DFT results

Crystal & Symmetry & Case & Method & Remark & Result & experimental value \\
\hline
Ni3TeSe & P2_1/m, no. 11 & - & r2SCAN+rVV10 & - & modulus of rigidity (G) 42 GPa; modulus of elasticity 111 GPa & - \\
SrPd4As2 & P4_2/mnm, no. 136 & (2 1 1) surface & r2SCAN meta-GGA & - & surface energy γ 0.96 J/m2 & - \\
Cu2MgSiTe4 & I-42m, no. 121 & - & HSE06 hybrid DFT & - & calculated lowest direct bandgap 1.62 eV; calculated E_gap with SO coupling 1.34 eV & - \\
SrRhBi2 & Immm, no. 71 & - & r2SCAN+rVV10, with independent particles & - & 193 nm k value of the film 1.92; n (film, λ = 193 nm) 1.30; layer thickness d (OD = 3, λ = 193 nm) 58 nm & - \\
CaTa2B6 & Immm, no. 71 & - & r2SCAN meta-GGA & - & calculated electronic band gap 0.00 eV & - \\
Ba7Tl3O2 & Cmmm & - & r2SCAN+rVV10 & - & volume per atom 32.5 Å^3/atom & - \\
HfTa3Ga2 & Fmm2 & - & r2SCAN meta-GGA & - & modulus of rigidity (G) 121 GPa; modulus of elasticity 297 GPa & - \\
Ti4Fe2As3 & Amm2, no. 38 & - & r2SCAN meta-GGA & - & maximum magnetic moment on an individual atom 2.36 Bohr magnetons; magnetisation μ0M 0.00 T; Fermi-level spin polarization magnitude 0.00 %; energy of the lowest non-ferromagnetic order relative to the ferromagnetic state -106 meV per magnetic atom & - \\
Ruddlesden–Popper Ba3Zr2O7 & - & temperature: 300, mass of: Zr, mass: 178.5 & Boltzmann equation in r2SCAN, with Zr's mass set to 178.5 & - & coherence fraction κC/(κP + κC) at room temperature from r2SCAN BTE calculations with one element's mass modified 14.29 %; 4-phonon to total scattering rate ratio τ_4ph⁻¹/τ_tot⁻¹ for heat-carrying modes with one element's mass rescaled (phonon BTE, r2SCAN, 300 K) 19.2 %; phonon MFP at 50% κL accumulation at room temperature from the r2SCAN BTE with the atomic mass of one element modified 9.2 nm; BTE-calculated LTC along the a axis at room temperature using r2SCAN with one element assigned a different mass 3.67 W/m-K; b-axis lattice thermal conductivity at room temperature (BTE, r2SCAN) with the atomic mass of one element changed 3.67 W/m-K; c-axis lattice thermal conductivity at room temperature from the Boltzmann transport equation in r2SCAN with the atomic mass of one element altered 2.01 W/m-K & - \\
lacunar spinel AlMo4S8 & F-43m, no. 216 & - & r2SCAN meta-GGA & the magnetic order is undecided & total magnetic moment per atom 0.08 μB/atom & - \\
praseodymium aluminate & R-3c, no. 167 & - & HSE06 hybrid DFT & 4f levels left out & calculated electronic band gap 5.45 eV & - \\
BaTaF7 & Pa-3, no. 205 & - & r2SCAN0 & - & ε(0) 9.4 & - \\
Ni2MnTe3 & P2_1/m, no. 11 & - & r2SCAN+rVV10 & - & width of the hyperbolic energy window 0.00 eV; metric chroma (C*) 2; CIELAB L* 69; a* value -1; CIELAB b* -2; smallest eigenvalue of the plasma frequency tensor 1.75 eV & - \\
ZrSnTe & P4/nmm & - & r2SCAN meta-GGA & - & E_form -0.78 eV/atom & - \\
AgGa5Se4S4 & P-42m, no. 111 & - & DD-r2SCANH with spin-orbit coupling & - & calculated electronic band gap 1.84 eV & - \\
Sr3Al2P4 & C2/c, no. 15 & - & derived from AMSET without the carriers' screening of phonons (r2SCAN's bands fitted to HSE06's, with spin-orbit coupling), and from the phonons' Boltzmann equation (r2SCAN+rVV10) & - & dimensionless figure of merit at 600 K, optimized over hole concentration, with the phonon thermal conductivity scaled from 300 K 0.155 & - \\
HoTa3O9 & P21/m & (10-2) surface & r2SCAN meta-GGA & - & surface energy γ 0.92 J/m2 & - \\
ErNi2P2 & I4/mmm & - & r2SCAN meta-GGA & - & mass density 8.43 g/cc; decomposition energy ΔEd (compound minus competing phases) -5 meV atom⁻¹; N(EF) 0.29 per eV per atom & - \\
Sr5Mo2N7 & P-1 & - & HSE06 hybrid DFT & - & calculated lowest direct bandgap 2.10 eV; mass density 4.85 g/cc; decomposition energy ΔEd (compound minus competing phases) -10 meV atom⁻¹ & - \\
La2MoO6 & I41/acd & (114) surface & r2SCAN meta-GGA & - & surface energy γ 0.70 J/m2 & - \\
strontium aluminate & P2_1/c, no. 14 & - & HSE06 hybrid DFT & - & volume per atom 13.6 Å^3/atom & SrAl2O4 (P21): volume 13.71 Å³/atom (diffraction) \\
CuCd2GaS4 & Cm, no. 8 & - & r2SCAN meta-GGA & - & modulus of rigidity (G) 23 GPa; modulus of elasticity 61 GPa & - \\
CdAl4Sb4S & R3m, no. 160 & temperature: 300 & Boltzmann equation in the hybrid HSE06 & - & average lattice thermal conductivity at room temperature from the Boltzmann transport equation (HSE06) 12.29 W/m-K; LTC in the most thermally resistive direction at room temperature from the phonon Boltzmann equation at the HSE06 level 7.97 W/m-K; ratio of κL along the most conductive direction to that along the least conductive at room temperature (Boltzmann transport, HSE06) 1.81; average phonon linewidth-to-frequency ratio at room temperature from the Boltzmann transport equation with HSE06 0.70 %; off-diagonal fraction κOD/κL at room temperature from phonon Boltzmann transport at the HSE06 level 0.58 % & - \\
beta-GaO(OH) & Pmn21 & - & r2SCAN meta-GGA & - & maximum directional lattice thermal conductivity at room temperature from the Boltzmann transport equation with r2SCAN 17.12 W/m-K & - \\
Sc2MnH6 & Fm-3m, no. 225 & temperature: 300, mass of: H, mass: 16.0 & Boltzmann equation in r2SCAN, with H's mass set to 16 & - & r²SCAN BTE mode-averaged phonon linewidth normalized by frequency at room temperature with mass substitution on one element 3.90 %; coherence fraction κC/(κP + κC) at room temperature from r2SCAN BTE calculations with one element's mass modified 10.00 %; 4-phonon to total scattering rate ratio τ_4ph⁻¹/τ_tot⁻¹ for heat-carrying modes with one element's mass rescaled (phonon BTE, r2SCAN, 300 K) 26.0 %; phonon MFP at 50% κL accumulation at room temperature from the r2SCAN BTE with the atomic mass of one element modified 7.4 nm & - \\
Ba6ZrO8 & Fm-3m, no. 225 & - & r2SCAN meta-GGA & - & BTE-calculated LTC along the a axis at room temperature using r2SCAN 1.81 W/m-K; κL along b at room temperature (r2SCAN, phonon BTE) 1.81 W/m-K; lattice thermal conductivity along [001] at room temperature obtained by solving the BTE with r2SCAN force constants 1.81 W/m-K; κ-weighted median phonon MFP (r2SCAN, BTE, 300 K) 8.7 nm; isotropic average of the lattice thermal conductivity tensor at room temperature without isotopic disorder (phonon Boltzmann equation, r2SCAN meta-GGA) 1.81 W/m-K; proportion of heat-carrying phonon scattering due to four-phonon interactions in an r2SCAN BTE calculation at room temperature 12.9 % & - \\
LiV3O6 & R3 & - & r2SCAN+U, with HSE06's ε∞ & - & highest optical phonon frequency for q → 0 including the nonanalytic term 832 cm⁻¹ & - \\
NbSeSCl2 & C2/m, no. 12 & - & r2SCAN+rVV10 & - & volume per atom 22.6 Å^3/atom & - \\
InSnO2 & R-3m, no. 166 & (10-11) surface & r2SCAN meta-GGA & - & electron work function 4.41 eV & - \\
Bi2Ge3O9 & P63/m & - & r2SCAN meta-GGA & - & calculated electronic band gap 3.71 eV & - \\
Sc3Se3S & Pm-3m, no. 221 & - & r2SCAN+rVV10 & - & modulus of rigidity (G) 57 GPa; modulus of elasticity 140 GPa & - \\
NiSi3P4 & I-42m & - & r2SCAN meta-GGA & - & modulus of rigidity (G) 70 GPa; modulus of elasticity 176 GPa & - \\